Compound	Space group	System	Method	Remark	Result	experimental value
CdHgZnTe$_3$	No. 1	-	PBEsol	-	ΔE$_f$ -0.30 eV per atom	-
Ta$_2$W$_3$N$_5$	No. 187	-	PBE	-	unit-cell parameter a 2.910 angstrom; lattice constant c 14.46 angstrom	-
PtSSe	C2/m	sheet, 1 layer	rev-vdW-DF2	-	E$_{vac}$ − E$_{CBM}$ 4.67 eV	-
ordered Cd$_{0.5}$Zn$_{0.5}$Te	No. 115	neutral tellurium-on-cadmium antisite, supercell of 32 atoms	PBE	-	calculated widest gap in the density of states around E$_F$ 0.545 eV; calculated energy of the lowest unoccupied state relative to the highest occupied state 0.545 eV	-
FeSbO$_4$	No. 22	neutral oxygen monovacancy (next to 2 Fe and 1 Sb), 36-atom simulation cell, with respect to the elemental phases	r2SCAN	-	E$_{form}$ 3.43 eV	-
LaSi2TaO8	I-4m2	(100) surface, 10.3 Å film	PBEsol	-	mean nearest-neighbour distance 1.739 angstrom; distance between the top and bottom atomic planes of the slab 9.273 angstrom; smallest interatomic separation 1.598 angstrom	-
Ta$_3$CN$_2$ (010)	No. 38	9.2 Å thick	PET-MAD-S 1.6 (machine-learned potential)	-	γ$_{surf}$ 3.09 J/m²	-
CuGaOS (11-20)	No. 156	6.9 Å thick	PBEsol+D3(BJ)	-	calculated electronic band gap 0.00 eV	-
TiAl$_4$	-	thin film exposing the (001) face, ≈10-Å-thick layer, film plane {310} in the underlying cubic frame, outermost Al exchanged for Ga	PBE+rVV10L	-	workfunction 4.12 eV	-
K$_2$RbBi	No. 225	-	PET-MAD-S 1.6 (machine-learned potential)	-	ΔE$_f$ -0.52 eV per atom	-
SrSi2	P4332	Al substituting for Si, 1 in 16	PBEsol	doubtful	substitution energy E$_{sub}$ 0.21 eV	-
TiSi$_2$	No. 11	-	PBEsol	-	average volume per atom 13.9 Å^3/atom	TiSi2 (Fddd): volume = 14.14 Å³/atom (diffraction)
TiVO$_4$ (100)	No. 113	4.6 Å thick	vdW-DF-cx	-	D(E) averaged from about 0.2 eV below to about 0.2 eV above E$_F$ 0.368 states/eV per atom; near-E$_F$ spin polarization 94.85 %; highest spin moment of any atom 0.837 μ_B	-
ordered Hf$_{0.5}$Ti$_{0.5}$S$_2$	No. 10	two-dimensional crystal, 2-layer-thick film	PBE+D3(BJ)	-	E$_{vac}$ − E$_{CBM}$ 5.70 eV	-
Ge$_3$C (11-20)	No. 186	7.3 Å thick	PBEsol	-	ionisation energy 4.24 eV	-
zinc-blende GaN (110)	No. 216	7.9 Å thick	PBEsol	-	E$_{vac}$ − E$_{CBM}$ 4.26 eV	GaN (wurtzite, P63mc): electron affinity = 4.1 eV (298 K)
C40 NbSi$_2$	No. 180	-	PBEsol	-	unit-cell parameter a 4.769 angstrom; lattice constant c 6.568 angstrom; density ρ 5.741 g/cm³; mean nearest-neighbour distance 2.571 angstrom; smallest interatomic separation 2.555 angstrom	a = 4.797 Å (hexagonal), density = 5.66 g/cm³ (C40)
ScAlO$_3$	No. 12	neutral aluminum monovacancy, supercell of 30 atoms	PBE	-	net μ$_{spin}$ per cell 2.999 μ_B; highest spin moment of any atom 0.470 μ_B	-
W2MoSiGe5	C2	(001) surface, 6.7 Å film	PBE	doubtful: it includes the strain energy of another functional's geometry	γ$_{surf}$ 1.36 J/m²	-
Cd2PI	R3m	(11-20) surface, 4.3 Å film	PBE+D3	-	ionisation energy 5.47 eV	-
ZnSe (110)	-	17.9 Å thick	PBE	-	E$_{vac}$ − E$_{CBM}$ 3.93 eV	electron affinity = 4.12 eV ((110) face, photoemission ionisation energy minus band gap)
ordered W$_{0.25}$Mo$_{0.75}$N	No. 187	neutral hydrogen at an interstitial site, 32-atom simulation cell, with respect to the elemental phases	PET-OMat-S (machine-learned potential)	-	E$_{form}$ 1.73 eV	-
LaMn2Ge2	I4/mmm	Al substituting for Ge, 1 in 10	PBEsol	-	unit-cell parameter a 4.011 angstrom; lattice constant c 10.93 angstrom; doped-site bond distance d$_{avg}$, averaged over the 4 nearest neighbours 2.445 angstrom; change in cell volume per atom 0.642 %	-
ZnSiN$_2$ (11-20)	No. 156	7.7 Å thick	HSE06@PBE	-	ionisation energy 6.22 eV	-